formula; space group; system; functional; mean atomic volume [Å³ per atom]; experiment
half-Heusler NiMnSb; F-43m; -; r²SCAN; 17; volume 17.23 Å³/atom (diffraction)
Ta2ZnGa2Al3; P-4m2; -; r²SCAN; 15; -
SiTeS; P-1; -; HSE; 37; -
Au3Ge; I4/mmm; -; r²SCAN; 18; -
MoLuO4; P-1; -; r2SCAN+rVV10; 12; -
PbGaBa2N; P21/m; -; r2SCAN+rVV10; 30; -
hexagonal InGaO3; P63/mmc; no spin; r²SCAN; 12; InGaO3 (P63/mmc): volume 11.42 Å³/atom (diffraction)
BiNiTe; Pmn21; -; GGA-PBEsol; 23; -
Sn2MgNa2S6; C2/m; -; HSE; 22; -
ZrF4; P42/m; -; r²SCAN; 12; volume 12.04 Å³/atom (293 K, diffraction)
Dy2GeCl2; R-3m; -; HSE06+D3; 25; -
Ni7Co; Fm-3m; -; r²SCAN; 11; -